Simulation summary

r2SCAN+rVV10 run on Si3S7 (space group No. 2) finished: calculated Eg^dir = 2.16 eV
HSE06 run on manganese technetium oxide (Mn2TcO6) (space group No. 162) finished: calculated Eg^dir = 2.30 eV
r2SCAN+U+rVV10 run on CoSbO2(PO4) (space group No. 70) finished: calculated Eg^dir = 2.09 eV
HSE06 run on Tl3In2O5(OH)5 (space group No. 62) finished: calculated Eg^dir = 2.09 eV, calculated SOC-corrected band gap = 2.09 eV
r2SCAN+U run on MoSbO4 (space group Cc) finished: calculated Eg^dir = 0.48 eV
HSE06 run on barium lanthanum titanium sulfide (BaLaTiS4) (space group No. 129) finished: calculated Eg^dir = 1.41 eV, density = 4.19 g/cc, decomposition energy (negative if stable) = 44 meV atom⁻¹
r2SCAN run on sodium niobate (space group No. 122) finished: calculated Eg^dir = 3.58 eV [lab value: NaNbO3 (Pbcm): smallest direct gap = 4.45 eV (295 K, spectroscopic ellipsometry)]
r2SCAN+rVV10 run on CaSnTa2O8 (space group C2/c), no spin finished: calculated Eg^dir = 4.05 eV
HSE06 run on rubidium thorium titanium sulfide (RbThTiS4) (space group No. 129) finished: calculated Eg^dir = 1.84 eV, density = 4.48 g/cc, decomposition energy (negative if stable) = 40 meV atom⁻¹
r2SCANh run on lithium silver aluminum sulfide (Li3Ag2Al5S10) (space group No. 33) finished: calculated Eg^dir = 3.99 eV, density = 2.81 g/cc, decomposition energy (negative if stable) = 3 meV atom⁻¹
r2SCAN run on thallium molybdenum oxide (Tl2MoO6) (space group No. 61) finished: calculated Eg^dir = 1.30 eV
HSEsol run on silver orthovanadate (space group No. 33) finished: calculated Eg^dir = 1.90 eV, density = 6.52 g/cc, decomposition energy (negative if stable) = 45 meV atom⁻¹
HSE06 run on francium potassium antimonide (Fr2KSb) (space group No. 194) finished: calculated Eg^dir = 0.67 eV
HSE06 run on ordered Cs0.25K0.5Li0.25Ge0.75Si0.25 (space group No. 62) finished: calculated Eg^dir = 1.93 eV, calculated SOC-corrected band gap = 1.85 eV
r2SCAN+U run on copper(II) chromate (space group No. 63) finished: calculated Eg^dir = 0.87 eV
r2SCAN run on calcium chromium oxide (Ca3CrO4) (space group No. 47) finished: calculated Eg^dir = 1.09 eV
r2SCANh run on monoclinic samarium oxide (remark: 4f levels left out) finished: calculated Eg^dir = 5.23 eV [lab value: Sm2O3 (B-form, C2/m): optical gap = 5.04 eV (film, 298 K, UV absorption edge)]
HSE06 run on cesium silver zinc arsenide (Cs5Ag5ZnAs4) (space group No. 11) finished: calculated Eg^dir = 2.07 eV
r2SCAN run on lithium barium holmium oxide (Li3BaHoO4) (space group No. 111) (remark: 4f levels left out) finished: calculated Eg^dir = 3.63 eV
r2SCAN run on Dy2PdGeO6 (space group No. 2) (remark: 4f levels left out) finished: calculated Eg^dir = 2.15 eV
r2SCAN run on scandium aluminum nitride (Sc2AlN3) (space group No. 160) finished: calculated Eg^dir = 2.74 eV
r2SCAN+rVV10 run on Zr2WO7 (space group C2) finished: calculated Eg^dir = 3.07 eV
HSE06 run on AlVO3 (space group R32) finished: calculated Eg^dir = 2.54 eV, density = 4.50 g/cc, decomposition energy (negative if stable) = 37 meV atom⁻¹
r2SCAN run on yttrium cobalt manganese oxide (Y2CoMn3O8) (space group No. 6) finished: calculated Eg^dir = 0.42 eV
HSE06 run on MnTcO3 (space group R3c) finished: calculated Eg^dir = 2.66 eV, density = 6.09 g/cc, decomposition energy (negative if stable) = 23 meV atom⁻¹
HSE06 run on FeGeSi (space group No. 64) finished: calculated Eg^dir = 1.33 eV, calculated SOC-corrected band gap = 1.33 eV
r2SCAN run on Sr5As2S2 (space group No. 63) finished: calculated Eg^dir = 1.27 eV
HSE06 run on MgGaNOF6 (space group No. 46) finished: calculated Eg^dir = 4.73 eV, calculated SOC-corrected band gap = 4.66 eV
r2SCAN run on lanthanum silver scandium oxide (LaAg3Sc2O6) (space group No. 193) finished: calculated Eg^dir = 2.73 eV
HSE06 run on SiB2O5 (space group P212121) finished: calculated Eg^dir = 8.35 eV
HSE06 run on rhodium tungsten oxide (Rh2WO6) (space group No. 136) finished: calculated Eg^dir = 1.34 eV, calculated SOC-corrected band gap = 1.21 eV
HSE06 run on strontium gold sulfide (SrAu2S2) (space group No. 141) finished: calculated Eg^dir = 2.58 eV